Calculated properties

Compound, Symmetry, Method, Remark, Result, measured
monoclinic Li₂FeCrO₄, P2/c, GGA-PBE, -, computed direct band gap 0.50 eV, -
rhombohedral Ag₄Sn₃Se₅, R3m, GGA-PBE, -, computed direct band gap 0.59 eV, -
Ca3Bi2, R-3c, HSE, -, computed direct band gap 1.24 eV, -
triclinic RbK₃SnO₃, P1, HSE, -, computed direct band gap 2.82 eV, -
monoclinic Y₂NiCoO₆, P2₁/c, r²SCAN+U, -, computed direct band gap 1.17 eV, -
cubic NaPb₂IO₆, Fm3̄m, HSE, -, computed direct band gap 4.27 eV, -
Cs3Bi2Br9, R32, HSE, -, computed direct band gap 4.31 eV, Cs3Bi2Br9 (P-3m1): band gap = 2.5 eV
tetragonal Cs₂WCl₄F₂, I4/mmm, HSE, -, computed direct band gap 1.67 eV, -
CaV2O6, C2/c, r²SCAN+rVV10, -, computed direct band gap 2.74 eV, -
monoclinic Hg₂MnUO₆, C2, r²SCAN+U, -, computed direct band gap 1.38 eV, -
tetragonal Ra₂BiI, I4₁/amd, HSE, -, computed direct band gap 1.09 eV, -
cubic NaLaOsH₆, F4̄3m, HSE, -, computed direct band gap 3.93 eV, -
orthorhombic LuRhSe₃, Pnma, HSE, -, computed direct band gap 1.20 eV, -
orthorhombic-II zirconia, -, r²SCANh, -, computed direct band gap 4.30 eV; ρ 6.80 g/cm³; energy above the convex hull of competing phases 91 meV per atom, "ZrO2 (baddeleyite, P21/c): density = 5.69 g/cm³ (specific gravity of pigment); ZrO2 (monoclinic, P21/c): smallest direct gap = 5.3 eV (electron energy loss spectroscopy)"
hexagonal europium(II) chloride (EuCl₂), P6̄2m, r²SCAN+rVV10, -, computed direct band gap 0.48 eV, -
cubic Cs₃SbSe₃, P2₁3, HSEsol, -, computed direct band gap 3.08 eV; ρ 4.28 g/cm³; energy above the convex hull of competing phases -77 meV per atom, -
Ca4FeO5, C2/m, r²SCAN+U, -, computed direct band gap 2.30 eV, -
tetragonal Bi₂AcO₄Br, P4/mmm, r²SCAN+rVV10, -, computed direct band gap 2.00 eV, -
rhombohedral Cs₂U₃Ge₂O₁₃, R3̄m, r²SCAN+U, -, computed direct band gap 1.82 eV, -
tetragonal Ag₂InGaS₄, I4̄, r²SCANh, -, computed direct band gap 1.84 eV; ρ 4.77 g/cm³; energy above the convex hull of competing phases 0 meV per atom, -
cubic Cs₂NaGaBr₆, Fm3̄m, HSE, -, computed direct band gap 2.68 eV, -
tetragonal Mg₄ZnO₅, I4/m, HSE, -, computed direct band gap 5.72 eV, -
hexagonal KBaSb, P6₃/mmc, HSE, -, computed direct band gap 1.02 eV, -
monoclinic lanthanum sulfide chloride (LaSCl), P2₁/c, HSE, -, computed direct band gap 4.05 eV, -
orthorhombic Hg₃Au₂S₄, Pban, HSE, -, computed direct band gap 2.71 eV, -
LuAlSe3, Pnma, HSE, -, computed direct band gap 2.49 eV, -
cubic perovskite potassium manganese fluoride, Pm3̄m, GGA-PBE, -, computed direct band gap 2.64 eV, -
monoclinic KNd₂NbO₆, C2/m, HSE, 4f levels left out, computed direct band gap 5.29 eV, -
trigonal aluminum phosphate (AlPO₄), P3̄, r²SCAN, -, computed direct band gap 6.64 eV, -
rhombohedral Mn₂CrSbO₆, R3, r²SCAN, -, computed direct band gap 1.85 eV, -
monoclinic RbAg(NO₃)₂, C2, HSE, -, computed direct band gap 4.11 eV, -
LiLu3O5, C2, HSE, -, computed direct band gap 5.89 eV; ρ 8.64 g/cm³; energy above the convex hull of competing phases 48 meV per atom, -